Calculated properties

Task: estimate the r²SCAN result for TiNiCu (space group I4mm).
Answer: Ti–Ni nearest-neighbor distance 2.52 angstrom and Ti–Cu nearest-neighbor distance 2.55 angstrom

Q: What does r²SCAN give for AgO$_4$Te (space group #66)?
A: The zz component of the Ag electric-field-gradient tensor in its principal axis system is -3.68 ×10²¹ V/m², the η of the EFG at Ag is 0.51, the zz component of the Te electric-field-gradient tensor in its principal axis system is -14.6 ×10²¹ V/m² and the η of the EFG at Te is 0.97.

Task: estimate the r2SCAN shifted to the HSE06 gap result for Ba2(CO3)F2 (space group Pbcn).
Answer: n (E ∥ a, λ = 589 nm) 1.66, refractive index n along [010] at λ = 589 nm 1.66 and refractive index along the c axis at 589 nm 1.58

Q: What does r2SCAN+rVV10 give for K$_3$NpSe$_4$ (space group #13)?
A: The net spin moment is 0.00 μB per atom.

Task: estimate the r2SCAN+U result for Rb2NiPu3O12 (space group P-1).
Answer: Pu–O nearest-neighbor distance 1.84 angstrom, Ni–O nearest-neighbor distance 2.00 angstrom and Rb–O nearest-neighbor distance 3.19 angstrom

Task: estimate the r²SCAN result for CuNiPt$_2$ (space group #123).
Answer: site-resolved magnetic moment (Ni) 0.94 μ_B, site-resolved magnetic moment (Pt) 0.23 μ_B and site-resolved magnetic moment (Cu) 0.03 μ_B

Q: What does r²SCAN give for Na2ZnSi2O6 (space group C2/c)?
A: The average volume per atom is 13.1 A^3/atom.
Measurements on it find a volume of 12.91 Å³/atom (293 K, diffraction).

Task: estimate the r²SCAN result for Al$_{12}$CuY$_4$ (space group #229).
Answer: ΔH$_f$ -0.44 eV/atom

Task: estimate the r²SCAN result for ordered Hf$_{0.5}$Ti$_{0.5}$Rh (space group #225).
Answer: DOS at E$_F$ with SOC 1.13 per eV per atom and cohesive energy including spin-orbit coupling 6.10 eV/atom

Q: What does r²SCAN give for Ir$_2$Nb$_3$Rh$_3$ (space group #47)?
A: The Nb-4d N(E$_F$) per eV per Nb atom is 1.01, the Rh-4d N(E$_F$) per eV per Rh atom is 0.55 and the Ir-5d N(E$_F$) per eV per Ir atom is 0.45.

Q: What does r²SCAN give for Ce$_5$CuSn$_3$ (space group #193)?
A: The net spin moment is 0.78 μB per atom.

Task: estimate the r2SCAN+U+rVV10 shifted to the HSE06 gap result for Cl$_7$MoTl$_3$ (space group #8).
Answer: long-wavelength refractive index 2.15, high-frequency relative permittivity 4.63, n(589 nm) 2.02, optical anisotropy Δn in the long-wavelength limit 0.297, birefringence at 589 nm 0.613 and photon energy at which the direct absorption coefficient reaches 1 μm⁻¹ 1.31 eV

Q: What does HSE06 give for O$_3$Sr$_2$Zn (space group #71)?
A: The computed energy band gap is 2.41 eV.

Q: What does r²SCAN give for BNi$_6$Si$_2$ (space group #189)?
A: The plasma energy is 4.23 eV, the rms band velocity at the Fermi level is 4.11 ×10⁵ m/s, the figure of merit ρ$_{0λ}$ is 11.6 ×10⁻¹⁶ Ω m², the ħω_p,min is 3.67 eV, the maximum plasma frequency is 5.17 eV and the resistivity–mean free path product along the best axis is 7.57 ×10⁻¹⁶ Ω m².

Task: estimate the r²SCAN result for Ca2NiPd3Ge4 (space group P-4m2).
Answer: L* value 82, color coordinate a* 1, CIE 1976 b* coordinate 11 and chroma in the CIE L*a*b* colour space 11

Q: What does r²SCAN give for AgGaIn$_2$ (space group #123)?
A: The interband ε$_2$ at 3 eV is 5.4 and the interband ε$_2$ at 5 eV is 1.6.